Calculated properties

crystal & symmetry & theory & remark & volume [Å³ per atom] & experimental value \\
\hline
Bi2O2Se & I4/mmm & PET-MAD-S 1.6+D3(BJ) (machine-learned potential) & - & 18.2 & volume = 18.49 Å³/atom (diffraction) \\
Rh2CoNiTiAl3 & Amm2 & PET-OMat-S (machine-learned potential) & - & 13.2 & - \\
zinc-blende ZnS & F-43m & r²SCAN+D3(BJ) & - & 19.1 & volume = 19.78 Å³/atom (diffraction) \\
CSi5 & C2/m & PET-OMat-S (machine-learned potential) & - & 16.7 & - \\
ordered Ge0.25Si0.75 & Pmn2_1 & DFT-PBE & - & 21.3 & - \\
HfWO5 & Pm & WC & - & 13.6 & - \\
AgCu2Sn & Cmcm & DFT-r2SCAN & - & 15.7 & - \\
In2Ga6As6BiP & Imm2 & DFT-PBEsol & - & 24.7 & - \\
Al2O3 & R3m & rigid-ion Morse (force field) & - & 8.8 & Al2O3 (R-3c): volume = 8.47 Å³/atom (diffraction) \\
ordered Hf1.5Zr1.5N2 & Cm & DFT-PBEsol & - & 13.9 & - \\
Hf4CN & Cmmm & PET-OMat-S (machine-learned potential) & - & 15.9 & - \\
Co2InSb & C2/m & MACE-MPA-0 (machine-learned potential) & - & 16.7 & - \\
pyrochlore La2Zr2O7 & - & MACE-MPA-0 (machine-learned potential) & - & 14.7 & volume = 14.35 Å³/atom (diffraction) \\
SrAg4Sb2 & R-3m & DFT-PBEsol & - & 22.5 & volume = 23.19 Å³/atom (295 K, diffraction) \\
ZrOS & P213 & SevenNet-0+D3(BJ) (machine-learned potential) & - & 15.6 & volume = 15.40 Å³/atom (diffraction) \\
ordered Cs0.75Rb0.25Cl & Pm-3m & DFT-PBEsol & - & 39.8 & - \\
In4SbAs3 & P-43m & r²SCAN+D4 & - & 29.8 & - \\
Y3Ni2PdAl3 & P-6 & DFT-r2SCAN & - & 18.6 & - \\
NaSn2As2 & R-3m & CHGNet 0.3.0 (machine-learned potential) & doubtful: it relaxed to a cell whose proportions differ from the given one's by over 8% & 26.3 & volume = 25.55 Å³/atom (diffraction) \\
CaHgF4 & Cmmm & DFT-PBEsol & - & 16.3 & - \\
YRu3Si2 & P6/mmm & DFT-PBEsol & - & 15.7 & - \\
GaBP2 & R3m & DFT-PBE & - & 16.1 & - \\
TiW4 & C2/m & PET-OMat-S (machine-learned potential) & - & 16.1 & - \\
AgCuIn2S4 & I-4 & MACE-MPA-0 (machine-learned potential) & - & 23.6 & - \\
Sn & I4/mmm & DFT-PBEsol & - & 39.1 & Sn (I41/amd): volume = 27.06 Å³/atom (298 K, diffraction) \\
CeIr3 & R-3m & DFT-r2SCAN & - & 17.8 & volume = 17.65 Å³/atom (diffraction) \\
CsTiI2Cl & P4/mmm & SevenNet-l3i5 (machine-learned potential) & - & 35.8 & - \\
Sc2InAlN4 & Pmmm & DFT-PBE & - & 11.2 & - \\
Ca4Zr4S11O & P1 & DFT-PBE & - & 21.8 & - \\
TiV2WO10 & Pmn21 & r²SCAN+rVV10 & - & 15.4 & - \\
CdZnSSe & R3m & DFT-r2SCAN & - & 24.0 & - \\
SnGeSi4O12 & C222 & DFT-r2SCAN & - & 15.3 & - \\